compound & space group & system & theory & remark & result & measured \\
\hline
tetragonal Sr$_{2}$RuTaO$_{6}$ & #123 & - & DFT (PBE) & - & density of states within about 0.2 eV of the Fermi energy 0.259 states/eV per atom; maximum atom-resolved spin moment 0.805 Bohr magnetons & - \\
monoclinic magnesium titanium trioxide & #12 & +1% equibiaxial strain in (001) & rSCAN & - & calculated lowest direct bandgap 3.215 eV & unstrained MgTiO3 (R-3): band gap 3.7 eV (298 K) \\
triclinic SrFe$_{2}$P$_{4}$O$_{14}$ & #2 & spin-polarized, FM & DFT (PBE) & - & ΔH$_{f}$ -2.11 eV per atom & - \\
orthorhombic lithium metagermanate & #36 & +1% equibiaxial strain in (010) & r2SCAN meta-GGA & without LO-TO splitting & highest-frequency Γ mode without LO–TO splitting 804 cm⁻¹ & - \\
trigonal HgZn$_{3}$S$_{2}$Se$_{2}$ & #156 & - & DFT (PBEsol) & - & lowest Γ-point phonon frequency excluding acoustic modes (imaginary reported as negative) 29.04 cm⁻¹ & - \\
cubic Rb$_{2}$KInF$_{6}$ & - & +3.6% (001) biaxial strain, out-of-plane dimension fixed & DFT (PBEsol) & - & electron effective mass 0.56 m0 & - \\
tetragonal SnNiPF & #123 & under an applied pressure of 12 GPa & DFT-LDA & - & calculated VBM–CBM gap 0.00 eV & - \\
Ru4HfNbSi4 & P4/mmm & - & r2SCAN meta-GGA & - & average volume per atom 15.1 Å^3/atom & - \\
orthorhombic In$_{2}$AlGaP$_{3}$As & #25 & - & DFT (PBE) & doubtful & direction-averaged optical dielectric constant 10.98; long-wavelength index of refraction (isotropic average) 3.313 & - \\
trigonal EuMn$_{2}$Sb$_{2}$ & #156 & under an applied pressure of 6 GPa & PET-OMat-S (machine-learned potential) & - & average volume per atom 21.7 Å^3/atom & EuMn2Sb2 (P-3m1) at ambient pressure: volume 27.71 Å³/atom (diffraction) \\
monoclinic VCuI$_{2}$F & #12 & under an applied pressure of 6 GPa & HSE03 & doubtful: differences from other cells or methods may come from unequal k-meshes, smearings or other settings & maximum atom-resolved spin moment 2.020 Bohr magnetons & - \\
orthorhombic KAlZr$_{2}$O$_{6}$ & #38 & Amm2 symmetry before relaxation & r2SCAN meta-GGA & - & average volume per atom 18.0 Å^3/atom & - \\